First-principles data

PdNi3Si2 [#164] / PBE / volume 11.9 A^3/atom
ordered Hf0.5Zr0.5GeO4 [#8] / PBEsol / electron effective mass m* 0.56 m₀
Na2GeO2 [#19] / PBE+D3(BJ) / electron effective mass m* 1.38 m₀
TaCo2Ag [Fm-3m] / SCAN / average Fermi velocity 3.078 10⁵ m/s
ordered MoSe0.5Te1.5 [#156] / r2SCAN+D3(BJ) / volume 24.1 A^3/atom
MgSnN2 [#160] / PET-OMAD-S (machine-learned potential) / bulk modulus K 120 GPa
Hf2TiN3 [C2/c] / PBE / DOS within ~0.4 eV of EF 0.379 states/eV per atom / energy per atom referenced to the Immm atomic arrangement -0.656 meV atom⁻¹
rhombohedral KNbO3 [R3m] / PBE / volume 13.4 A^3/atom; vs measured: KNbO3 (P4mm): volume 12.98 Å³/atom (diffraction)